DFT results

Formula & Space group & System & experiment & Functional & Remark & Result \\
\hline
orthorhombic Ge1 H4 & No. 19 & - & - & HSE06 hybrid DFT & - & calculated direct band gap 7.223 eV \\
rhombohedral Bi2 Cd1 K2 Rb2 & No. 166 & under biaxial strain of +1% in the (10$\bar{1}$0) plane & - & HSE06 hybrid DFT & - & calculated direct band gap 0.894 eV \\
monoclinic Cd1 O5 Te2 & No. 15 & - & - & r2SCANh & - & calculated direct band gap 3.547 eV \\
hexagonal F1 K1 O3 Si1 Sr1 & No. 187 & using the KSrCO$_3$F cell parameters & - & DFT-LDA & - & calculated direct band gap 2.789 eV \\
rhombohedral I6 Sn1 Sr2 & No. 166 & external pressure of 2 GPa & - & HSE06+D3 & - & calculated direct band gap 2.636 eV \\
tetragonal Cd2 Ga1 Li1 Se4 & No. 121 & - & - & LAK & - & calculated direct band gap 2.195 eV \\
monoclinic C2 N4 O4 S3 & No. 15 & under biaxial strain of -2% in the (001) plane & - & rVV10 & - & calculated direct band gap 1.481 eV \\
triclinic ordered FeSi$_4$As$_{1.5}$P$_{2.5}$ & No. 1 & P1 site ordering, fraction of unlike pairs = 47% & - & HSEsol & - & calculated direct band gap 1.842 eV \\
hexagonal Bi1 K4 Na2 Sb1 & No. 187 & uniaxially strained by -3.6% along [1$\bar{1}$00], zero transverse strain & - & r2SCAN meta-GGA & - & calculated direct band gap 0.555 eV \\
MgHg3Se4 & R3m & - & - & HSE06 hybrid DFT & - & calculated direct band gap 0.377 eV \\
rhombohedral ordered Na$_{2.5}$Li$_{0.5}$Sb$_{0.5}$As$_{0.5}$ & No. 160 & - & - & HSE06 hybrid DFT & - & calculated direct band gap 0.629 eV \\
orthorhombic Nb1 O7 Y3 & No. 63 & - & - & HSE06 hybrid DFT & - & calculated direct band gap 4.439 eV; harmonic average of the effective mass of holes over crystal directions 1.903 mₑ \\
Sc2Al3BN6 & R3 & - & - & SCAN+rVV10 & - & calculated direct band gap 3.698 eV \\
orthorhombic Ga2 O3 & No. 62 & +0.75% axial strain in the [100] direction & unstrained Ga2 O3 (β, C2/m): smallest direct gap 4.9 eV (ARPES) & TPSSh & - & calculated direct band gap 2.768 eV \\
trigonal Cd3 S1 Se2 & No. 156 & - & - & HSE06 hybrid DFT & - & calculated direct band gap 1.605 eV; harmonic average of the effective mass of holes over crystal directions 0.379 mₑ \\
trigonal Al2 In1 N4 Y1 & No. 156 & under biaxial strain of -1.5% in the (0001) plane & - & evGW@r2SCAN & - & calculated direct band gap 2.645 eV \\
MgZn3Se2Te2 & Cmm2 & - & - & GW (G0W0@HSE06) & - & calculated direct band gap 2.548 eV \\
SrPbPI & Pmm2 & - & - & DFT-LDA & doubtful: the gap is so narrow that the bands may be crossed or inverted & calculated direct band gap 1.020 eV \\
chalcopyrite CuGaS$_2$ & - & -3.6% biaxial strain in (110), no Poisson relaxation & unstrained CuGaS2 (chalcopyrite, I-42d): band gap 2.4 eV (300 K) & B1WC & - & calculated direct band gap 2.370 eV \\
monoclinic In1 La2 O6 Sc1 & No. 14 & external pressure of 9 GPa & - & r2SCANh & - & calculated direct band gap 5.587 eV \\
monoclinic ordered Cu$_2$ZrTe$_{2.5}$S$_{0.5}$ & No. 8 & - & - & HSE06 hybrid DFT & - & calculated direct band gap 0.922 eV \\
orthorhombic In1 S6 Y3 & No. 36 & uniaxially strained by -2.25% along [100], zero transverse strain & - & HSE06 hybrid DFT & - & calculated direct band gap 3.093 eV; strain energy E$_s$ 5.452 meV per atom; uniaxial stress (+ tensile, − compressive) -3.221 GPa \\
monoclinic Cl1 F3 H2 Na6 & No. 8 & - & - & DD-r2SCANH+SOC & - & calculated direct band gap 7.451 eV \\
Ba3In2As2P2 & Cm & - & - & HSE06 hybrid DFT & - & calculated direct band gap 1.043 eV \\
trigonal ordered Cd$_{0.625}$Hg$_{0.375}$S & No. 156 & P3m1 site ordering, fraction of unlike pairs = 12% & - & TPSSh & - & calculated direct band gap 0.953 eV; median of the energy distribution of optical transitions 5.675 eV \\
Ge3Si3C2 & Pmm2 & -2.4% uniaxial strain along [001] & - & HSE06 hybrid DFT & - & calculated direct band gap 0.494 eV \\
orthorhombic Ca3 Ge1 O1 & No. 74 & uniaxially strained by +2% along [100], zero transverse strain & unstrained Ca3 Ge1 O1 (Imma): band gap 0.8 eV (powder, diffuse reflectance) & vdW-DF-cx & doubtful: the gap is so narrow that the bands may be crossed or inverted & calculated direct band gap 0.079 eV \\
rhombohedral H1 S2 V1 & No. 160 & - & - & r2SCAN-L & - & calculated direct band gap 2.162 eV \\
trigonal Cu3 Lu3 S5 Se1 & No. 157 & - & - & r2SCAN+D4 & - & calculated direct band gap 2.223 eV \\
orthorhombic Ag2 Ge1 O4 Pb1 & No. 23 & - & - & DFT-LDA & - & calculated direct band gap 1.130 eV \\
tetragonal Ga1 O4 V1 & No. 88 & - & - & LDA+U & - & calculated direct band gap 2.579 eV \\
rhombohedral ordered In$_{0.25}$Ga$_{0.75}$N & No. 160 & using the InAl$_3$N$_4$ cell parameters & In0.25Ga0.75N (alloy, wurtzite, P63mc): band gap 2.71 eV (film, spectroscopic ellipsometry) & HSE06 hybrid DFT & - & calculated direct band gap 1.963 eV \\